Simulation summary

compound & space group & theory & result & measured \\
\hline
inverse trirutile Cr$_{2}$TeO$_{6}$ & - & PBE+U & V/N 10.9 Å³/atom & volume = 10.35 Å³/atom (diffraction) \\
Cu2AlGaO4 & P-31m & DFT-PBEsol & formation energy per atom -1.78 eV per atom & - \\